DFT results

When L21-TiNi₂Al(1 1 0) (4.2 Å thin film) is calculated with PBE, the calculated band gap is 0.00 eV. Experiment gives bulk TiNi2Al (Heusler, Fm-3m) a band gap of 0 eV (a metal, no gap). When tetragonal Ta₂TiC₃ (I4/mmm) is calculated with LDA, the calculated band gap is 0.00 eV. We ran PBE on O3-LiMoO₂ and found that its calculated band gap is 0.00 eV. When monoclinic ordered BaI₁.₂₅Cl₀.₇₅ (Pm) is calculated with r2SCAN, the calculated band gap is 4.08 eV. We ran HSE06 on orthorhombic Li₂CuAgGa₄S₈ (Amm2) and found that its calculated band gap is 2.45 eV. We ran BLYP on a (11-20)-oriented slab of yttrium monoaluminate (thickness t ≈ 8 Å (ordered-cell indices), Se substitution at the outermost O sites) and found that its calculated band gap is 2.65 eV. We ran LDA on KSbO3 (R-3) and found that its calculated band gap is 2.71 eV. When monoclinic Na₈Ti₃SnO₁₂ (C2) is calculated with HSE06, the calculated band gap is 4.68 eV. When a free-standing 2D crystal of trigonal ordered InTe₀.₅Se₀.₅ (P3m1) (3-layer) is calculated with LDA, the calculated band gap is 0.48 eV. When zinc-blende cadmium(II) telluride(1 1 0) (F-43m) (4.6 Å thin film) is calculated with HSE06@PBE, the calculated band gap is 2.70 eV. When bulk CdTe (zincblende, F-43m) is measured, the band gap is 1.56 eV (300 K). When a sheet of BN (P-6m2) (4 layers) is calculated with vdW-DF-cx, the calculated band gap is 4.28 eV. In experiments on BN (P-6m2), the optical gap is 5.83 eV (film, 1 layer, UV-vis absorption). We ran HSE06@PBE on the (110) surface of SnPb2S3 (I4/mmm) (11.9 Å film) and found that its calculated band gap is 1.65 eV.